How well do first-principles methods describe HoScO3 (Pnma)?

Volume. Measurements give 12.26 Å³/atom (diffraction). Calculations give 12.09 Å³/atom with HSE06, 12.38 Å³/atom with PBE, 12.1 Å³/atom with r2SCAN and 12 Å³/atom with r2SCAN+rVV10.